Compound; Space group; Case; Method; Remark; Enthalpy of formation [eV atom⁻¹]; experimental value
AgNi4Hf; F-43m; -; PET-OMat-S (machine-learned potential); -; -0.34; -
Pt2NiCoRu2V2; Pmmm; 1 + 1 superlattice; GGA-PBEsol; -; -0.32; -
Sc3LaAs2P2; Cmm2; 2 + 2 superlattice; HSE; doubtful: it includes the strain energy of another functional's geometry; -1.61; -
ordered LuSb0.5As0.5; R-3m; -; GGA-PBEsol; -; -1.23; -
SnAg3; I4/mmm; -; GGA-PBEsol; -; -0.03; SnAg3 (Pmmn): formation enthalpy -18.8 kJ/mol (extrapolated from measurements at 327 to 427 K, at 298 K, by electromotive force measurements)
TaTiCo6; P4/nmm; 2 + 2 superlattice; GGA-PBEsol; -; -0.23; -
Ag2LuYTe4; P-3m1; 2 + 2 superlattice; GGA-PBEsol; -; -0.86; -
AlRe4W; F-43m; -; LDA; doubtful: it includes the strain energy of another functional's geometry; 0.33; -
SnCdPb2S4; P2/m; -; MS2; doubtful: it includes the strain energy of another functional's geometry; -0.48; -
γ'-molybdenum monocarbide; P63/mmc; -; PET-OMat-S (machine-learned potential); -; -0.12; MoC (simple hexagonal, P-6m2): formation enthalpy -8.4 kJ/mol (298 K)
ordered NaSr0.5Ca0.5Sb; P-4m2; 2 + 2 superlattice; PET-MAD-S 1.6 (machine-learned potential); -; -0.97; -
ordered ZrTaSe0.5S0.5Te3; P3m1; 1 + 1 superlattice; HSE06+D3(BJ); doubtful: it includes the strain energy of another functional's geometry; -0.84; -
Au3InSb; Pmmn; -; r²SCAN; -; -0.10; -
ordered YSn0.5Ge0.5; C2/m; 2 + 2 superlattice; MACE-MPA-0 (machine-learned potential); -; -0.82; -
GaPtSi; P4/nmm; -; r²SCAN; -; -0.57; -
cobalt monoboride (CoB); Pnma; -; RPA@r²SCAN; doubtful: it includes the strain energy of another functional's geometry; -0.24; -
CdZn2BiSb; P-3m1; 2 + 2 superlattice; SevenNet-0 (machine-learned potential); -; 0.03; -
AuCoCaSiGe; P-4m2; 2 + 2 superlattice; GGA-PBEsol; -; -0.45; -
SnGaPu; P6/mmm; 1 + 1 superlattice; vdW-DF-cx; doubtful: it includes the strain energy of another functional's geometry; -0.35; -
MnMoTaGe; F-43m; -; r²SCAN; doubtful: it includes the strain energy of another functional's geometry; 0.00; -
CuPtBa2; R3m; -; r²SCAN; -; -0.49; -
In2Ag; P63/mmc; -; GGA-PBEsol; -; 0.01; -
ordered Mg0.25Cd0.25Hg0.5Se; Pmm2; -; GGA-PBEsol; -; -0.54; -
B11 TiAu; P4/nmm; -; LDA; doubtful: it includes the strain energy of another functional's geometry; -0.48; -